{"compound": "rock-salt SrSe", "space_group": "Fm-3m", "system": "-1.5% biaxial strain in the (001) plane", "method": "HSE06@PBE", "calculated VBM–CBM gap [eV]": 3.0, "measured": "unstrained SrSe (NaCl type, Fm-3m): band gap = 3.81 eV (single crystal, 2 K, indirect, X conduction band to Gamma valence band)"}
{"compound": "AlH3", "space_group": "R-3c", "system": "-0.75% biaxial strain in the (0001) plane", "method": "GW (G₀W₀@PBE)", "calculated VBM–CBM gap [eV]": 4.5, "measured": "unstrained AlH3 (R-3c): optical gap = 3.72 eV (powder, UV-vis diffuse reflectance absorption edge)"}